DFT results

crystal; symmetry; system; lab value; theory; remark; result
trigonal ScCu₃Al₂O₆; P3̄m1, No. 164; -; -; evGW0@r²SCAN; -; theoretical E_g^dir 3.427 eV
tetragonal CdZnSi₂P₄; I4̄, No. 82; -; -; r²SCAN+D3(BJ); -; heat of formation -0.33 eV/atom
rhombohedral ZnSnSSe; R3̄m, No. 166; -; -; r²SCAN; -; minimum optical phonon frequency ω_min at the Γ point (imaginary modes negative) -68.66 1/cm
rhombohedral LaYS₂; R3̄m, No. 166; -; -; r²SCAN; -; "unit-cell edge length a 3.996 Å; c lattice constant 20.15 Å; mass density 5.218 g cm⁻³; average nearest-neighbor distance 2.813 Å"
hexagonal SnCu; P6/mmm, No. 191; -; -; vdW-DF-cx; -; theoretical bandgap 0.00 eV
hexagonal LuCuCd; P6₃/mmc, No. 194; -; -; HSE; -; "electronic DOS in a window of about ±0.2 eV centered on the Fermi energy 0.495 states/eV per atom; arithmetic mean of the Voigt and Reuss shear moduli 20.20 GPa; isotropic Young's modulus in the Voigt–Reuss–Hill (VRH) scheme 55.16 GPa; isotropic Poisson ratio (VRH) 0.365; polycrystalline longitudinal sound velocity 3.175 km/s; v_t (polycrystal) 1.462 km/s"
orthorhombic LaAuZn₂Si; Imm2, No. 44; -; -; PBEsol+SOC; -; theoretical bandgap 0.00 eV
V5Ru; Cmmm; -; -; HISS+SOC; -; electronic DOS in a window of about ±0.2 eV centered on the Fermi energy 0.586 states/eV per atom
orthorhombic BaCaAg₂Sn₂; Imm2, No. 44; -; -; GGA-PBEsol; -; minimum optical phonon frequency ω_min at the Γ point (imaginary modes negative) 45.81 1/cm
tetragonal Zr₄WCr; P4/mmm, No. 123; -; -; SCAN+rVV10; doubtful: it includes the strain energy of another functional's geometry; heat of formation 0.16 eV/atom
orthorhombic magnesium ditelluride; Pnnm, No. 58; -; -; GGA-PBEsol; without LO-TO splitting; highest optical phonon frequency at Γ 231 1/cm
trigonal Ge₂SSeTe₂; P3m1, No. 156; at the lattice parameters of Sn₂SSeTe₂; -; BEEF-vdW; doubtful: it relaxed to a cell whose proportions differ from the given one's by over 8%; electronic DOS in a window of about ±0.2 eV centered on the Fermi energy 0.791 states/eV per atom
Ca2ZnN2; C2/m; -; -; GGA-PBEsol; without LO-TO splitting; highest optical phonon frequency at Γ 591 1/cm
trigonal LaAuZnP₂; P3m1, No. 156; at the lattice parameters of LaAuZnAs₂; -; HSE; -; minimum optical phonon frequency ω_min at the Γ point (imaginary modes negative) 54.30 1/cm
TiO2-II; Pbcn; +2.4% uniaxial strain along [010], other dimensions held; unstrained TiO2 (anatase, I41/amd): smallest direct gap = 3.98 eV (experiment quoted from earlier work); HISS; -; theoretical E_g^dir 4.924 eV
monoclinic KNaAg₂C₄N₄; P2/m, No. 10; pressure: 4 GPa; -; PET-OMat-S (machine-learned potential); -; minimum optical phonon frequency ω_min at the Γ point (imaginary modes negative) 26.57 1/cm